Within r2SCAN, Tl₂SrCl₄ in I4/mmm is found to have a heat of formation of -1.87 eV/atom. KWO₂N in C2/c was studied in r2SCAN+rVV10, where its phonon energy ħω below which 90% of the lattice screening arises equals 125 meV. When NaNbO3 (Pbcm) is measured, the smallest direct gap is 4.45 eV (295 K, spectroscopic ellipsometry). Within evGW0 from r2SCAN, NaNbO3 in R3c is found to have a smallest direct gap from eigenvalue self-consistent GW0 of 4.88 eV. Within r2SCAN+rVV10, CsAlSiS₄ in C2 (remark: without LO-TO splitting) is found to have a highest optical phonon frequency at Γ of 581 cm^-1. RbBr₃ in P4/mmm was studied in r2SCAN+rVV10, where its theoretical minimum direct band gap equals 1.59 eV. HCN in Imm2 was studied in r2SCAN+rVV10, where its heat of formation equals 0.32 eV/atom. Within r2SCAN, Li₂FeNiH₆ in Fm3̄m (remark: the magnetic order is undecided) is found to have a net spin moment of 0.20 μB per atom. Ca₃Sn₄Te₇ in R3 was studied in HSE06, where its theoretical minimum direct band gap equals 1.51 eV. Within r2SCAN, Sr4IrPt3P4 in R3 is found to have a net spin moment of 0.00 μB per atom. Within r2SCAN, Ba4Pt in Im-3m is found to have a cell volume per atom of 45.5 Å³/atom. Within r2SCAN, VCoP₂ in P6₃/mmc is found to have a cell volume per atom of 12.6 Å³/atom. Within PBE, L12 MgAg₃ is found to have a heat of formation of -0.17 eV/atom.